Computed values

orthorhombic Cu1 Mn1 O4 Ti1 [Imma, No. 74] by r2SCAN+U → calculated lowest direct bandgap 0.26 eV
monoclinic Ga1 In1 K2 S4 [C2/c, No. 15] by HSE06 → calculated lowest direct bandgap 3.39 eV, calculated Eg (with SOC) 3.38 eV
monoclinic C2 Cl10 K1 La5 [P21/c, No. 14] by r2SCAN+rVV10 → calculated lowest direct bandgap 2.22 eV
triclinic B1 Bi4 Ge5 H1 O17 [P1, No. 1] by r2SCANh → calculated lowest direct bandgap 4.67 eV, crystal density 5.97 g/cm^3, energy above the lowest-energy combination of other phases 67 meV per atom
Be2Ge3As2Te [P-4m2] by HSE06 → calculated lowest direct bandgap 1.16 eV
rhombohedral Ca1 S1 Se1 Sr1 [R3m, No. 160] by HSE06 → calculated lowest direct bandgap 3.85 eV, calculated Eg (with SOC) 2.99 eV
triclinic Al4 O8 Sn1 [P-1, No. 2] by HSE06 → calculated lowest direct bandgap 4.81 eV
CuTaO3 [C2/m] by r2SCAN → calculated lowest direct bandgap 1.73 eV [lab value: CuTaO3 (R-3c): band gap = 2.23 eV (powder, diffuse reflectance)]
trigonal Ba1 Mn1 O2 [P3121, No. 152] by r2SCANh → calculated lowest direct bandgap 2.58 eV, calculated Eg (with SOC) 2.34 eV, crystal density 5.42 g/cm^3, energy above the lowest-energy combination of other phases -11 meV per atom
tetragonal Ta2O5 (tantalum pentoxide) [I4/m, No. 87] by r2SCAN → calculated lowest direct bandgap 3.85 eV [lab value: Ta2O5 (Amm2): band gap = 4.0 eV (powder, diffuse reflectance)]
cubic CaO2 (calcium peroxide) [Pa-3, No. 205] by r2SCAN → calculated lowest direct bandgap 4.09 eV
tetragonal Hg1 K2 Pb1 S4 [I-42m, No. 121] by HSE06 → calculated lowest direct bandgap 2.28 eV